sinoite (disilicon dinitride oxide), biaxial ε∥ = +2%, (001) plane by DFT-PBEsol -> unit-cell edge length a 9.109 Å, lattice parameter b 5.631 Å, cell length c 4.834 Å, calculated density 2.683 g/cm³, mean nearest-neighbour distance 1.681 Å, shortest Si–X distance (X in the first shell) 1.647 Å [experiment: Si2N2O (Cmc21): a = 8.871, b = 5.491, c = 4.85 Å (diffraction, on the paper's own axes); unstrained Si2N2O (sinoite, Cmc21): density 2.84 g/cm³]